GGA-PBEsol predicts that cubic Sn3AuN in Pm-3m has a bulk modulus of 76 GPa.
HSE gives rhombohedral In3GaAlN5 in R3m a formation energy of -0.3 eV/atom.
r²SCAN gives Ru3Ir2Ag in P3m1 a lattice constant a of 2.706 Å, a lattice constant c of 13.54 Å, a density of 15.39 g/cm³ and a mean distance to the nearest neighbour of 2.659 Å.
r²SCAN predicts that hexagonal Hf6NiGe2 in P-62m has a lowest optical phonon at the zone centre (negative if imaginary) of 97.61 cm⁻¹.
r²SCAN predicts that cubic CrTiCoSi in F-43m (remark: doubtful: the run may have ended in a false, metastable or unconverged electronic or spin state) has a bulk modulus of 164 GPa.
As measured, CaWO4 (I41/a) at ambient pressure has a volume of 13.03 Å³/atom (diffraction). PET-OMat-S (machine-learned potential) predicts that scheelite CaWO4 (at 12 GPa) has a volume of 12 Å³/atom.
r²SCAN predicts that rhombohedral In4GaAs4Sb in R3m (remark: without LO-TO splitting) has a highest zone-center phonon frequency of 249 cm-1.
MACE-MPA-0 (machine-learned potential) predicts that orthorhombic BeHg2ZnTe4 in Pmm2 has a bulk modulus of 41 GPa.
optB88-vdW gives TiRh2Ga in P4/mmm a density of states within about 0.2 eV of the Fermi level of 0.690 states/eV per atom and a mean Fermi velocity of 3.862 10⁵ m/s.
optB88-vdW predicts that cubic W3Ir in Pm-3n has a lowest optical phonon at the zone centre (negative if imaginary) of 79.42 cm⁻¹.
r²SCAN-L predicts that cubic LiYPtSn in F-43m has a hole mass (harmonic mean over directions) of 0.239 m_e.
GGA-PBEsol predicts that MgRhPdZn in F-43m (remark: without LO-TO splitting) has a highest zone-center phonon frequency of 309 cm-1.